Task: estimate the SevenNet-0 (machine-learned potential) result for Zn4S3Te (Cm).
Answer: V/N 22.5 Å³/atom

Q: What does DFT (PBEsol) give for RuAl2 (I4/mmm) (-0.5% biaxial strain in the (001) plane)?
A: The lattice strain Δd/d0 of the (001) planes is 0.418 %.

Q: What does r2SCAN meta-GGA give for SrTl (Pm-3m) (on the lattice of SrHg)?
A: The average nearest-neighbor distance ⟨dNN⟩ is 3.442 Å and the average Tl-site bond length (8 nearest neighbors) is 3.442 Å.

Q: What does r2SCAN meta-GGA give for ordered AlP0.5As0.5 (R3m)?
A: The calculated energy band gap is 1.72 eV.

Q: What does GFN1-xTB (tight binding) give for AlB3As4 (P-43m) (remark: without LO-TO splitting)?
A: The ω_max(Γ) is 616 cm⁻¹.

Task: estimate the PET-OMat-S (machine-learned potential) result for InGa5As3Sb3 (Cm).
Answer: E_form -0.19 eV atom⁻¹

When HfO2 (P21/c) is measured, the smallest direct gap is 5.61 eV (monoclinic, powder, 300 K, diffuse reflectance).
Q: What does DFT (PBE) give for monoclinic HfO2?
A: The calculated minimum vertical band gap is 4.103 eV.

Q: What does rigid-ion Morse (force field) give for Mg2SnGeO6 (R3)?
A: The V/N is 10.7 Å³/atom.

Task: estimate the GFN1-xTB (tight binding) result for GeSi8C3 (Cm).
Answer: density of states within about 0.4 eV of the Fermi energy 0.162 states/eV per atom

Task: estimate the DFT (PBEsol) result for BaSrZr2O6 (Imm2).
Answer: E_form -3.41 eV atom⁻¹

Task: estimate the DFT (PBEsol) result for a sheet of TaS2 (+2.4% biaxial strain in its plane) (remark: without LO-TO splitting).
Answer: ω_max(Γ) 387 cm⁻¹

Q: What does DFT (PBEsol) give for Ga3AlPAs3 (Cm) (+2.4% biaxial strain in the (010) plane)?
A: The CBM effective mass is 0.05 mₑ.